First-principles data

CsMnHP3O10 (C2) by r2SCAN+U → electron effective mass 0.88 m_0
SrZrO3 (P4/mbm) by r2SCAN → hydrostatic pressure coefficient of the energy gap 12.4 meV/GPa, computed band-gap deformation potential dE_g/d ln V -1.92 eV, computed derivative of the smallest direct gap with respect to ln V -0.26 eV, bulk modulus B 155 GPa; vs experiment: SrZrO3 (Pnma): bulk modulus = 157 GPa (powder, quoted from McKnight et al. and Knight and Bull)